Ag2SeO4 (Fddd): theory against experiment

Volume
- calculated, DFT-r2SCAN: 14.74 Å³/atom
- calculated, DFT-HSE06: 15.33 Å³/atom
- calculated, r²SCAN+rVV10: 13.89 Å³/atom
- calculated, DFT-PBEsol: 14.5 Å³/atom
- calculated, r²SCAN+D4: 14.5 Å³/atom
- calculated, r²SCAN+D3(BJ): 14.47 Å³/atom
- calculated, MACE-MPA-0 (machine-learned potential): 15.76 Å³/atom
- calculated, HSEsol: 14.47 Å³/atom
- calculated, SevenNet-l3i5 (machine-learned potential): 15.64 Å³/atom
- lab: 14.60 Å³/atom (diffraction)

Formation energy
- calculated, DFT-HSE06: -0.487 eV/atom
- calculated, SevenNet-l3i5 (machine-learned potential): -0.442 eV/atom
- calculated, HSEsol: -0.5 eV/atom
- calculated, DFT-PBEsol: -0.441 eV/atom
- calculated, r²SCAN+D4: -0.565 eV/atom
- calculated, DFT-r2SCAN: -0.54 eV/atom
- calculated, MACE-MPA-0 (machine-learned potential): -0.608 eV/atom
- calculated, r²SCAN+D3(BJ): -0.541 eV/atom
- calculated, r²SCAN+rVV10: -0.568 eV/atom
- lab: -422.51 kJ/mol, or -0.62557 eV/atom (formation enthalpy, powder, 298 K, solution calorimetry)
- lab: -94.7 kcal/mol, or -0.587 eV/atom (formation enthalpy, 298 K)
- lab: -420.5 kJ/mol, or -0.6226 eV/atom (formation enthalpy, compiled standard enthalpy of formation)
- lab: -396 kJ/mol, or -0.5863 eV/atom (formation enthalpy, 298.15 K)